Calculated properties

According to SevenNet-0+D3(BJ) (machine-learned potential), Mg3CdZn4O8 (Pm, #6) has a bulk modulus of 126 GPa.
At the PET-OMat-S (machine-learned potential) level, BaEuNi4P4 (C2/m, #12) shows a lowest optical phonon at the zone centre (negative if imaginary) of 53.89 cm⁻¹.
According to MS2, copper silver sulfide (Cmcm, #63) (+1.2% uniaxial strain along [100]) has a theoretical smallest direct gap of 0.556 eV. Measurements on unstrained AgCuS (room-temperature orthorhombic (beta), Cmc21) find a band gap of 1.25 eV (powder, 300 K, diffuse reflectance).
According to RPBE, Ni4TiSiO8 (F-43m, #216) has a mean electron effective mass of 1.88 electron masses.
At the SevenNet-l3i5+D3(BJ) (machine-learned potential) level, RbLiClBr (R3m, #160) (remark: without LO-TO splitting) shows a highest zone-center phonon frequency of 275 cm⁻¹.
At the PBE level, Mn4ZnO8 (C2/m, #12) (+2.4% biaxial strain in the (001) plane) shows a density of states within about 0.4 eV of the Fermi level of 0.317 states/eV per atom, a spin polarisation near the Fermi level of 46.33 %, a largest spin moment on one atom of 3.503 μB and a mean in-plane stress, positive in tension of 6.399 GPa.
At the r²SCAN level, perovskite SrTaNO2 (I4/mcm) (+3% biaxial strain in the (100) plane) shows a hole mass (harmonic mean over directions) of 0.381 m_e, an energy relative to the unstrained cell of 30.00 meV/atom and a mean in-plane stress, positive in tension of 11.75 GPa.
At the AM05 level, ScAl2N3 (P63mc) (on the lattice of GaAl2N3) shows a mean electronic relative permittivity of 5.495, a long-wavelength refractive index (mean over directions) of 2.344 and a birefringence (extraordinary less ordinary index) of -0.015.
At the mBJ level, MgPb4S3Se2 (Cm, #8) (+1.5% shear strain between [001] and [010]) shows a theoretical smallest direct gap of 1.666 eV.
According to SevenNet-0 (machine-learned potential), trizinc diphosphide (Pn-3m, #224) has a volume of 19 Å³ per atom. When Zn3P2 (P42/nmc) is measured, the volume is 18.59 Å³/atom (diffraction).
According to GFN1-xTB (tight binding), AgCuHgI4 (P222, #16) (remark: doubtful) has a mean electron effective mass of 0.27 electron masses.
According to HSE03, Sc2GaAl3N6 (P3m1, #156) has a theoretical band gap of 2.0 eV.
At the PBEsol level, cadmium(II) telluride (Fm-3m, #225) (on the lattice of SnTe) shows a density of states at the Fermi level of 0.582 states/eV per atom, a mean Fermi velocity of 4.587 10⁵ m/s, a shear modulus (Hill average) of 13.25 GPa, a Young's modulus (Hill average) of 34.05 GPa, an elastic constant C11 of 41.77 GPa and an elastic constant C12 of 18.65 GPa. When unstrained CdTe (F-43m) is measured, the shear modulus is 14.2 GPa. When unstrained CdTe (cubic, F-43m) is measured, the Young's modulus is 36.52 GPa.
At the PBE level, AlIn2GaN4 (Cm, #8) shows a shortest distance from Al to its first shell of neighbours of 1.887 Å and a longest distance from Al to its first shell of neighbours of 1.986 Å.
According to PBEsol, TiSiO4 (Cmmm) has a formation energy of -2.9 eV per atom.
At the LDA level, IrPtS2Te2 (Cm, #8) (+1.5% biaxial strain in the (001) plane) shows a volume of 20 Å³ per atom.
According to PBEsol, a 2D slab of ordered W0.5Mo0.5Se2 (+1.2% uniaxial strain in its plane, at right angles to a shortest lattice vector) has a transverse strain in the plane of -0.220 %.
According to PET-MAD-S 1.6 (machine-learned potential), MgZnO2 (P3m1) has an energy relative to the Pc structure of 0.35 meV/atom.
According to GW (G0W0@LDA), rhombohedral barium titanium oxide (-0.8% uniaxial strain along [0001]) has a theoretical band gap of 3.9 eV. Experimentally, unstrained BaTiO3 (P4mm) has a band gap of 3.1 eV (single crystal).
According to PBEsol, ordered Si0.5Ge0.5 (I-4m2, #119) (-2.4% biaxial strain in the (001) plane, other dimensions held) (remark: doubtful: the gap is so narrow that the bands may be inverted) has a mean electron effective mass of 0.26 electron masses.
At the PBEsol level, Sc4In3N7 (C2/m, #12) shows a volume of 12 Å³ per atom.
At the MS2 level, ScAlO3 (R3c) shows a theoretical band gap of 5.3 eV.
At the SevenNet-0 (machine-learned potential) level, NaCa2LaTi4O12 (P-42m) shows a lowest optical phonon at the zone centre (negative if imaginary) of -122.9 cm⁻¹.
At the r2SCAN+rVV10 level, ScSbSe2Te (R3m, #160) shows a mean electron effective mass of 0.61 electron masses.